DFT results

With DFT (LDA), we obtain for Sc2Al in P63/mmc, no. 194 a cell volume per atom of 19.9 Å³ per atom. Calculations on Pr2Te4O11 in C2/c, no. 15 with B3LYP yield a cell volume per atom of 16.8 Å³ per atom. Experimentally, Pr2Te4O11 (C2/c) has a volume of 14.89 Å³/atom (diffraction). With r²SCAN+D3, we obtain for lithium tungstate-I a cell volume per atom of 13.2 Å³ per atom. In experiments on it, the volume is 13.61 Å³/atom (diffraction). With PBE+U, we obtain for ordered scheelite-type bismuth iron molybdate a cell volume per atom of 14.4 Å³ per atom.